- WN (space group Pnma, orthorhombic): PBEsol bulk modulus 396 GPa; vs expt.: WN (P-6m2): bulk modulus = 342 GPa (powder, hydrostatic volume compression)
- Ba2ScTaO6 (space group Pmm2, orthorhombic): MACE-MPA-0+D3(BJ) (machine-learned potential) (remark: without LO-TO splitting) highest optical phonon frequency at Γ 749 cm^-1
- SnMnO4 (space group P21/c, monoclinic): MACE-MPA-0 (machine-learned potential) lowest zone-center optical phonon frequency (negative if imaginary) 111.4 cm^-1
- MnAu9Cu2 (space group P4/mmm, tetragonal): r2SCAN formation energy from the elements -0.09 eV per atom
- Y2CoCrO6 (space group R-3, rhombohedral): PBEsol+U+SOC net magnetization 0.30 μB per atom
- Mn4PdAl5 (space group P4/mmm, tetragonal): PET-OMat-S (machine-learned potential) Hill shear modulus 77.59 GPa, E_VRH 197.5 GPa, second-order elastic constant C11 292.5 GPa, second-order elastic constant C12 54.24 GPa, second-order elastic constant C13 112.2 GPa, second-order elastic constant C33 174.3 GPa
- Cu3AsSe4 (space group I-42m, tetragonal), shear strain of +5.4% between the [100] and [001] directions: MACE-MPA-0 (machine-learned potential) strain-induced change in total energy 3.997 meV/atom, τ 1.050 GPa
- FePt2Ni (space group I4/mmm): PBEsol net magnetization 1.06 μB per atom
- Ir4Co (space group R-3m, rhombohedral): MACE-MPA-0 (machine-learned potential) volume 13.9 Å³ per atom
- ordered Hg0.4Mg0.6S0.8Se0.2 (space group R3m, rhombohedral), shear strain of +1.5% between the [11-20] and [0001] directions: SCAN+rVV10 electron effective mass 0.14 mₑ
- Zr3CO (space group R-3), on the lattice of Zr3NO: PBEsol density of states within about 0.2 eV of the Fermi energy 0.425 states/eV per atom
- L21 TiCo2Al, ε_[001] = +1%, uniaxial: LDA+SOC density of states within about 0.2 eV of the Fermi energy 0.800 states/eV per atom, max. atomic spin moment ms 0.326 μB, largest magnitude of the atomic orbital moment μL 0.005 μB; vs expt.: unstrained TiCo2Al (Fm-3m): ordered moment = 0.35 μB (for Co)
- Rb2CsNbO4 (space group I-42m), +4.5% shear strain between [001] and [100]: PBEsol (remark: doubtful) reciprocal of the direction-averaged inverse hole effective mass 2.914 mₑ
- SrMoW5S8 (space group P1, triclinic), at p = 5 GPa: r2SCAN volume 18.2 Å³ per atom
- NaCl-type PuAs: PBEsol+SOC net magnetization 2.26 μB per atom; vs expt.: saturation moment per atom = 0.175 μB
- UAuSb2 (space group P4/nmm), +1% biaxial strain in the (001) plane: HSE06 net magnetization 0.00 μB per atom; vs expt.: unstrained UAuSb2 (P4/nmm): saturation moment per atom = 0.2 μB (1.9 K, spontaneous magnetization)
- tetragonal BaTiO3 (space group P4mm, tetragonal), ε_[110] = +2.4%, uniaxial: PBEsol strain-induced change in total energy 5.834 meV/atom, σ (uniaxial, tension positive) 6.296 GPa
- LaAu2Hg2 (space group I4/mmm): MS2 formation energy from the elements -0.50 eV per atom
- ordered Mg0.5Zn0.5Se (space group P3m1, trigonal), ε_[0001] = +1.5%, uniaxial: HSE06@PBE theoretical Eg (direct) 2.579 eV
- Ba2GdSbO6 (space group Fm-3m, cubic): SevenNet-l3i5 (machine-learned potential) formation energy from the elements -2.65 eV per atom
- ZrSnS4 (space group P-4m2), -2% uniaxial strain along [001]: vdW-DF2 theoretical energy gap 0.92 eV
- CoPtSi2 (space group Pmc21, orthorhombic): HISS bulk modulus 225 GPa
- Cs3FeO4 (space group I4/mmm): LAK (remark: doubtful: it includes the strain energy of another functional's geometry) formation energy from the elements -1.46 eV per atom
- MgCuCl3 (space group R-3, rhombohedral): PET-OMAD-S (machine-learned potential) Hill shear modulus 6.97 GPa, E_VRH 18.31 GPa, second-order elastic constant C11 66.39 GPa, second-order elastic constant C12 29.56 GPa, second-order elastic constant C13 4.40 GPa, second-order elastic constant C33 9.05 GPa
- ordered TiFeIrAl0.5Ga0.5 (space group P-4m2, tetragonal): WC formation energy from the elements -0.74 eV per atom
- ordered In0.2Ga0.2Al0.6P (space group R3m, rhombohedral), +3.6% (0001) biaxial strain, out-of-plane dimension fixed: SCAN reciprocal of the direction-averaged inverse hole effective mass 0.318 mₑ, strain-induced change in total energy 34.12 meV/atom, mean in-plane normal stress in the tension-positive convention 6.465 GPa
- BaZrO3 (space group I4/mcm), +6.75% shear strain between [100] and [001]: AM05 (remark: doubtful) reciprocal of the direction-averaged inverse hole effective mass 1.500 mₑ
- Pd2Ni (space group I4/mmm), no spin: rVV10 volume 14.2 Å³ per atom
- Cu2CdSiTe3S (space group Pc, monoclinic): HSE06 formation energy from the elements -0.37 eV per atom
- K2Hg2STeSe (space group Cm, monoclinic): PBEsol0 theoretical Eg (direct) 1.870 eV
- chalcopyrite AgInSe2 (space group I-42d, tetragonal), ε_[001] = +0.8%, uniaxial: HSE06 theoretical energy gap 0.99 eV; vs expt.: unstrained AgInSe2 (I-42d): band gap = 1.18 eV
- A15 V3Ni, with the lattice vectors of V3Ir: r2SCAN (remark: doubtful: the run may have ended in a false, metastable or unconverged electronic or spin state) spin polarization near EF 2.36 %, max. atomic spin moment ms 0.016 μB